{"compound": "cubic CuKF3", "system": "V_Cu^0, supercell of 40 atoms", "method": "DFT (r2SCAN)", "mean outward shift of the defect site's first shell of neighbours [Å]": 0.196, "largest shift of a host atom [Å]": 0.196}
{"compound": "CsI2Br(0 0 1)", "space_group": "Pnma", "system": "14.5 Å thin film", "method": "DFT (r2SCAN)", "surface energy [J/m2]": 0.11}
{"compound": "TiGeTe4", "space_group": "Cmc21", "system": "2D form, 2 layers thick", "method": "HSE06+D3(BJ)", "computed smallest direct gap [eV]": 0.969, "hole mass (harmonic mean over directions) [m_e]": 0.663}
{"compound": "famatinite Cu3SbS4", "system": "Hg_Cu (site 1 of 2), on 1 of 12 sublattice sites", "method": "DFT (LDA)", "density of states within about 0.4 eV of the Fermi level [states/eV per atom]": 0.291}
{"compound": "Al11Sr3", "space_group": "C2/m", "system": "Tl_Al (12-fold site), on 1 of 22 sublattice sites", "method": "optB88-vdW", "density of states within about 0.4 eV of the Fermi level [states/eV per atom]": 0.390}
{"compound": "CdLiRb2F6", "space_group": "Fm-3m", "method": "DFT-PBEsol", "formation energy [eV/atom]": -2.36}
{"compound": "Al6Fe", "space_group": "Cmcm", "system": "Ta_Al (site 2 of 3), on 1 of 24 sublattice sites", "method": "DFT-PBEsol", "density of states within about 0.4 eV of the Fermi level [states/eV per atom]": 0.364}
{"compound": "HfFePdAl", "space_group": "I-4m2", "system": "Pb substituting for Al, 1 in 8", "method": "DFT (r2SCAN)", "density of states within about 0.4 eV of the Fermi level [states/eV per atom]": 0.570, "net spin moment of the cell [μB]": 0.000, "largest spin moment on one atom [μB]": 2.049}
{"compound": "D022 Al3V", "system": "W_Al (site 2 of 2), dopant: W, 16.7%", "method": "DFT (r2SCAN)", "lattice constant a [Å]": 3.828, "lattice constant c [Å]": 8.015, "mean distance from the doped site to its 12 nearest neighbours [Å]": 2.745, "change in volume per atom [%]": 1.673}
{"compound": "AuCsI4O12", "space_group": "C2", "system": "N_O (site 3 of 6), dopant: N, 8.33%", "method": "MN15-L", "computed widest gap near the Fermi level [eV]": 2.153, "computed gap between filled and empty levels [eV]": 2.153, "measured": "undoped AuCsI4O12 (C2): band gap 2.6 eV"}
{"compound": "In5LiLa", "space_group": "P4/mmm", "method": "DFT (r2SCAN)", "computed band gap [eV]": 0.00}
{"compound": "ScSrP(1 0 0)", "space_group": "P4/nmm", "system": "22.9 Å thin film", "method": "MS1", "remark": "doubtful: it includes the strain energy of another functional's geometry", "surface energy [J/m2]": 0.77}
{"compound": "Ir2ZrCa(1 1 0)", "space_group": "P4/mmm", "system": "4.5 Å thin film", "method": "DFT (r2SCAN)", "work function [eV]": 3.56}
{"compound": "SrBPO5", "space_group": "P31", "system": "Ge substituting for P, 1 in 9", "method": "DFT-PBEsol", "remark": "doubtful: the cell isn't fully relaxed", "net spin moment of the cell [μB]": 0.994, "largest spin moment on one atom [μB]": 0.140}
{"compound": "PbZrCaSrO6", "space_group": "R3", "method": "SevenNet-l3i5 (machine-learned potential)", "formation energy [eV/atom]": -2.48}
{"compound": "Y3PSb2(1 0 0)", "space_group": "I4/mmm", "system": "6.3 Å thin film", "method": "WC", "remark": "doubtful: it includes the strain energy of another functional's geometry", "surface energy [J/m2]": 1.33}
{"compound": "Ba4Mg2RhCu", "space_group": "P-6m2", "system": "neutral Mg-on-Cu antisite, 32-atom cell", "method": "DFT (LDA)", "density of states within about 0.4 eV of the Fermi level [states/eV per atom]": 1.005}
{"compound": "Y2CuSe", "space_group": "R-3m", "method": "hybrid DFT (HSE06)", "density of states within about 0.4 eV of the Fermi level [states/eV per atom]": 0.591}
{"compound": "Pt5Co4Fe(1 1 0)", "space_group": "Pmmm", "system": "8.6 Å thin film", "method": "DFT (r2SCAN)", "magnetic moment [μB/atom]": 1.36}
{"compound": "CsCl-type GaRh(1 1 0)", "system": "8.5 Å thin film", "method": "DFT (r2SCAN)", "work function [eV]": 4.92}
{"compound": "Zn5YMg7", "space_group": "C2", "system": "Cd_Zn (12-fold site), on 1 of 10 sublattice sites", "method": "hybrid DFT (HSE06)", "density of states within about 0.4 eV of the Fermi level [states/eV per atom]": 0.273}
{"compound": "In4AgMg5(1 1 0)", "space_group": "P4/mmm", "system": "6.9 Å thin film", "method": "r2SCAN+SOC", "surface energy [J/m2]": 0.70}
{"compound": "Al2Si2O7(0 1 0)", "space_group": "P21/c", "system": "14.0 Å thin film", "method": "hybrid DFT (HSE06)", "computed smallest direct gap [eV]": 6.104}
{"compound": "FeMn3ScLuC4", "space_group": "C2", "method": "SOGGA11", "density of states within about 0.4 eV of the Fermi level [states/eV per atom]": 0.689, "energy of mixing from LuScMn4C4 and LuScFe4C4 in the F222 structure [meV/atom]": -4.689}